At the LDA level, tetragonal TiH2 shows a density of states within about 0.2 eV of the Fermi level of 0.442 states/eV per atom, a shear modulus (Hill average) of 18.24 GPa, a Young's modulus (Hill average) of 52.69 GPa, an elastic constant C11 of 222.1 GPa, an elastic constant C12 of 128.6 GPa and an elastic constant C13 of 147.9 GPa.
At the PBEsol level, WRuCuAl5 in No. 123 shows a lowest optical phonon at the zone centre (negative if imaginary) of 110.7 cm⁻¹.
At the PET-OMat-S (machine-learned potential) level, vacancy-ordered double perovskite Rb2SnCl6 in Fm-3m (at 2 GPa) shows a volume of 28 Å³ per atom. When Rb2SnCl6 (Fm-3m) at ambient pressure is measured, the volume is 28.94 Å³/atom (diffraction).
At the PET-OMAD-S (machine-learned potential) level, Zn2HgSeTe2 in No. 119 shows a shear modulus (Hill average) of 20.01 GPa, a Young's modulus (Hill average) of 52.96 GPa, an elastic constant C11 of 80.73 GPa, an elastic constant C12 of 26.48 GPa, an elastic constant C13 of 41.88 GPa and an elastic constant C33 of 67.13 GPa.
According to r²SCAN, B2 PdIn has a resistivity at 300 K of 10 μΩ cm.
At the GFN1-xTB (tight binding) level, SiC in No. 187 (biaxial ε_∥ = -1%, (0001) plane) (remark: doubtful: it relaxed to a cell whose proportions differ from the given one's by over 8%; without LO-TO splitting) shows a highest zone-center phonon frequency of 945 cm⁻¹. Measurements on unstrained SiC (3-layer polytype, F-43m) find a highest zone-centre phonon of 795 cm⁻¹ (Raman).
According to r²SCAN, θ-TaN in P-6m2 has a formation energy of -1.3 eV per atom. As measured, TaN (hexagonal) has a formation enthalpy of -251 kJ/mol (298 K).
At the r²SCAN level, TaGa3 in I4/mmm (+2.4% biaxial strain in the (001) plane, other dimensions held) shows a density of states within about 0.2 eV of the Fermi level of 0.187 states/eV per atom, a Drude plasma energy (mean over directions) of 2.475 eV, a Drude plasma energy (in the basal plane) of 2.552 eV, a Drude plasma energy (along c) of 2.316 eV, a resistivity times mean free path, ρλ (mean over directions) of 42.45 10⁻¹⁶ Ω m² and a resistivity times mean free path, ρλ (in the basal plane) of 44.64 10⁻¹⁶ Ω m².
At the TPSS level, B2 VRu (applied [001]–[110] shear of +3.6%) shows a computed band gap of 0.0 eV. In the lab, unstrained VRu (CsCl type, Pm-3m) shows a band gap of 0 eV (a metal, no gap).
According to r²SCAN, MgZnO2 in No. 123 (biaxial ε_∥ = +1.6%, (110) plane) has an energy relative to the unstrained cell of 4.155 meV/atom and a mean in-plane stress, positive in tension of 4.279 GPa.
At the TPSS level, rutile SnO2 (biaxial ε_∥ = -0.75%, (001) plane) shows a computed band gap of 1.0 eV. In experiments on unstrained SnO2 (rutile, P42/mnm), the band gap is 3.8 eV (powder, UV-vis-NIR diffuse reflectance).
According to PBE, fluorite-type LuH2 in Fm-3m has a volume of 10 Å³ per atom. As measured, it has a volume of 10.62 Å³/atom (diffraction).